ZnMnGa4Se8 (space group P-4) by r2SCAN+rVV10 -> one-dimensional rms displacement of Zn atoms at 298 K 0.113 Å, one-dimensional rms displacement of Mn atoms at 298 K 0.115 Å, one-dimensional rms displacement of Ga atoms at 298 K 0.102 Å, one-dimensional rms displacement of Se atoms at 298 K 0.102 Å
YbBi2O4Br (space group P4/mmm) by r²SCAN -> phonon cutoff frequency 589 cm⁻¹, ⟨ω$_{ph}$⟩ 252 cm⁻¹, Debye temperature from the first moment of the phonon density of states 484 K, largest phonon band gap 0 cm⁻¹, ZPVE 46.9 meV/atom, c$_{V}$(298 K) 0.232 J g⁻¹ K⁻¹
Mn$_{6}$SbO$_{12}$ (space group R-3), absolute temperature 600 K by r2SCAN+U (remark: metallic, and in good metals electrons carry most of the heat; the lattice part leaves out scattering by electrons, so may be too high) -> lattice thermal conductivity along the a axis 2.1 W/mK, lattice contribution to the b-axis thermal conductivity 2.1 W/mK, κ$_{lat}$ (c axis) 1.7 W/mK
neodymium orthoferrite (NdFeO$_{3}$) (space group Pnma), absolute temperature 300 K by r2SCAN+U -> lattice thermal conductivity along the a axis 5.2 W/mK, lattice contribution to the b-axis thermal conductivity 6.6 W/mK, κ$_{lat}$ (c axis) 6.5 W/mK
ZnMn$_{2}$SnO$_{6}$ (space group R3) by r2SCAN+U -> average on-site force constant of Zn 115 N/m, average on-site force constant of Mn 290 N/m, average on-site force constant of Sn 416 N/m, average on-site force constant of O 193 N/m
Sr$_{3}$InCrO$_{6}$ (space group R-3c) by r2SCAN+U -> vibrational free energy at 50 K 55 meV/atom, vibrational free energy at 100 K 53 meV/atom, vibrational free energy at 200 K 42 meV/atom, vibrational free energy at 298 K 23 meV/atom, vibrational free energy at 600 K -73 meV/atom, vibrational free energy at 1000 K -259 meV/atom
silver metagermanate (Ag$_{2}$GeO$_{3}$) (space group Cmc2$_{1}$) by r²SCAN -> elastic tensor component C$_{44}$ 42.4 GPa, elastic tensor component C$_{55}$ 16.2 GPa, elastic tensor component C$_{66}$ 11.1 GPa
hexagonal nickel selenide (space group P6$_{3}$/mmc) by PBEsol+U -> highest longitudinal-optic (LO) polar mode frequency 233 cm⁻¹
Cu2ZnGeTe2S2 (space group C2), at 300 K by r²SCAN -> cubic force at classical thermal amplitudes (% of harmonic) 22, percentage contribution of four-phonon processes to the scattering of heat-carrying phonons 12, percentage contribution of tunneling to thermal conductivity 1
In$_{3}$Se$_{4}$ (space group R-3m) by r²SCAN -> ħΩ_p 3.3 eV, square root of the mean-square Fermi velocity 0.89 ×10⁶ m/s, N(E$_{F}$) for both spins 0.14 per eV per atom, electron-phonon coupling parameter λ$_{ep}$ 0.72, transport e-ph coupling strength (λ$_{tr}$) 0.96, phonon energy at which the cumulative transport electron-phonon coupling reaches half its total 6.2 meV
AgPtF$_{6}$ (space group P-1), absolute temperature 300 K by r²SCAN -> lattice thermal conductivity along the a axis 1.6 W/mK, lattice contribution to the b-axis thermal conductivity 1.8 W/mK, κ$_{lat}$ (c axis) 1.9 W/mK
Na$_{3}$Sr$_{2}$TaO$_{6}$ (space group C2/m), absolute temperature 600 K by r²SCAN -> 50% thermal conductivity accumulation frequency at 100 nm grain size 57 cm⁻¹, 90% thermal conductivity accumulation frequency at 100 nm grain size 196 cm⁻¹
M'-lutetium tantalate (space group P2/c), electrons as charge carriers by r2SCAN+SOC -> Seebeck coefficient at 900 K and a carrier concentration of 1e+18 cm⁻³ -798 uV/K, Seebeck coefficient at 900 K and a carrier concentration of 1e+19 cm⁻³ -599 uV/K, Seebeck coefficient at 900 K and a carrier concentration of 1e+20 cm⁻³ -401 uV/K, Seebeck coefficient at 900 K and a carrier concentration of 1e+21 cm⁻³ -208 uV/K
413 MAX phase AlTi$_{4}$N$_{3}$, Ti 2p, reference: titanium, in space group 194 by r²SCAN -> binding energy with respect to E$_{F}$ 454.48 eV, core-level shift (CLS) 0.68 eV, initial-state contribution to the binding energy shift 0.60 eV, final-state contribution to the core-level shift 0.08 eV
Ba$_{2}$VO(PO$_{4}$)$_{2}$ (space group C2/c) by r2SCAN+U -> calculated bandgap energy 2.30 eV
La$_{3}$AgSiS$_{7}$ (space group P6$_{3}$), absolute temperature 600 K by r²SCAN -> grain-interior phonon thermal conductivity parallel to a at 100 nm grain size 0.74 W/mK, intragranular κ$_{lat}$ along the b axis (grain size 100 nm) 0.74 W/mK, intragrain lattice thermal conductivity along c for a grain size of 100 nm 1.6 W/mK
tin(IV) pyrophosphate (SnP$_{2}$O$_{7}$) (space group P-1) by r²SCAN -> average on-site force constant of Sn 466 N/m, average on-site force constant of P 1040 N/m, average on-site force constant of O 388 N/m
SrLaFeSnO6 (space group Pc), at 600 K by r2SCAN+U -> 50% thermal conductivity accumulation frequency at 100 nm grain size 62 cm⁻¹, 90% thermal conductivity accumulation frequency at 100 nm grain size 271 cm⁻¹
strontium metaphosphate (SrP$_{2}$O$_{6}$) (space group P2$_{1}$/c), absolute temperature 600 K by r²SCAN -> lattice thermal conductivity along the a axis 1.7 W/mK, lattice contribution to the b-axis thermal conductivity 0.89 W/mK, κ$_{lat}$ (c axis) 0.94 W/mK
BaSc$_{2}$O$_{4}$ (space group Fd-3m) by r²SCAN -> cell volume per atom 15.0 Å³ per atom; vs lab value: BaSc2O4 (C2/c): volume 14.05 Å³/atom (diffraction)
MnGa$_{2}$TeO$_{8}$ (space group Cmmm), absolute temperature 300 K by r2SCAN+U -> median heat-carrier MFP 63 nm, v$_{median}$ of heat-carrying phonons 4.1 km/s, thermal-conductivity-weighted median phonon lifetime 12 ps
SrAu$_{2}$Se$_{2}$ (space group I4$_{1}$/amd) by r2SCAN+rVV10 -> calculated bandgap energy 1.69 eV
Y$_{5}$Ru$_{2}$O$_{12}$ (space group C2/m) by r²SCAN -> phonon cutoff frequency 737 cm⁻¹, ⟨ω$_{ph}$⟩ 349 cm⁻¹, Debye temperature from the first moment of the phonon density of states 669 K, largest phonon band gap 0 cm⁻¹, ZPVE 64.9 meV/atom, c$_{V}$(298 K) 0.439 J g⁻¹ K⁻¹
Ba2Zn3As2O2 (space group I4/mmm) by HSE06+SOC -> 600 K intrinsic carrier concentration 2.4e+15 per cm³, 900 K intrinsic carrier concentration 1.1e+17 per cm³